Bi3(TeO6)(BO3) (P63): theory against experiment

Volume
- calculated, LDA: 13.4 Å³/atom
- calculated, revPBE: 15.17 Å³/atom
- calculated, BEEF-vdW: 14.77 Å³/atom
- calculated, AM05: 14.14 Å³/atom
- calculated, GGA-PBE: 14.63 Å³/atom
- calculated, HSE: 14.22 Å³/atom
- calculated, revPBE+D3: 14.06 Å³/atom
- calculated, GGA-PBEsol: 13.91 Å³/atom
- calculated, PBE0: 14.2 Å³/atom
- calculated, r²SCANh: 13.98 Å³/atom
- calculated, vdW-DF2: 15.18 Å³/atom
- calculated, SCAN: 13.94 Å³/atom
- calculated, optB88-vdW: 14.19 Å³/atom
- calculated, r²SCAN: 14.05 Å³/atom
- measured: 13.97 Å³/atom (293 K, diffraction)

Lattice constant c
- calculated, PBE0: 5.902 Å
- calculated, HSE06+D3: 5.804 Å
- calculated, HSE: 5.886 Å
- calculated, PBE+D3: 5.801 Å
- calculated, r²SCAN+rVV10: 5.829 Å
- calculated, B3LYP: 5.947 Å
- calculated, BEEF-vdW: 5.904 Å
- calculated, revPBE: 5.969 Å
- calculated, AM05: 5.816 Å
- calculated, GGA-PBEsol: 5.78 Å
- calculated, GGA-PBE: 5.877 Å
- calculated, r²SCAN: 5.865 Å
- calculated, HSEsol: 5.826 Å
- calculated, LDA: 5.711 Å
- measured: 5.898 Å (293 K, diffraction)

Lattice constant a
- calculated, GGA-PBE: 8.97 Å
- calculated, LAK: 8.881 Å
- calculated, optB88-vdW: 8.879 Å
- calculated, r²SCAN0: 8.713 Å
- calculated, BLYP: 9.112 Å
- calculated, LDA: 8.71 Å
- calculated, PBE0: 8.819 Å
- calculated, r²SCAN+D3: 8.757 Å
- calculated, HSE: 8.824 Å
- calculated, vdW-DF3-opt2: 8.844 Å
- calculated, GGA-PBEsol: 8.821 Å
- calculated, HSEsol: 8.72 Å
- calculated, r²SCAN: 8.796 Å
- calculated, PBE+D3: 8.87 Å
- measured: 8.751 Å (293 K, diffraction)